First-principles data

| Formula | Symmetry | Case | measured | Functional | Result |
|---|---|---|---|---|---|
| Ag$_3$CuPd$_2$Sn$_2$ | Pm | - | - | PET-OMat-S (machine-learned potential) | minimum optical phonon frequency ω$_{min}$ at the Γ point (imaginary modes negative) 60.04 1/cm |
| Ca$_3$Ru$_2$ | P4$_1$32 | - | - | GGA-PBEsol | calculated density 5.027 g/cm³; ⟨d$_{NN}$⟩ 2.852 Å; lattice parameter a 7.524 Å; Ca-site bond length averaged over the 12 nearest neighbours 3.155 Å |
| Sn2S2SeTe | P3m1 | - | - | PBE+D3(BJ) | D(E) averaged from about 0.2 eV below to about 0.2 eV above E$_F$ 0.237 states/eV per atom |
| ZrTa | Cmmm | - | - | GGA-PBEsol | formation enthalpy 0.15 eV per atom |
| Sb$_2$WO$_6$ | Aea2 | +4.5% (010) biaxial strain, out-of-plane dimension fixed | Sb2WO6 (P-1): band gap = 2.42 eV (nanostructure, UV-vis absorption edge of a suspension) | HSE06@PBE | calculated E$_g$^dir 3.330 eV |
| Hf$_2$Pt$_3$Se$_{10}$ | P$\bar{3}$m1 | - | - | PBE+D3(BJ) | calculated density 8.805 g/cm³; ⟨d$_{NN}$⟩ 2.579 Å; lattice parameter a 3.738 Å; lattice constant c 26.99 Å; Hf-site bond length averaged over the 6 nearest neighbours 2.674 Å |
| InGa3Se4 | P3m1 | - | - | PBE+D3(BJ) | calculated E$_g$ 0.54 eV |
| WC-type MoN | P-6m2 | - | MoN (P63mc): volume = 10.01 Å³/atom (diffraction) | GGA-PBE | volume per atom 10.2 A^3/atom |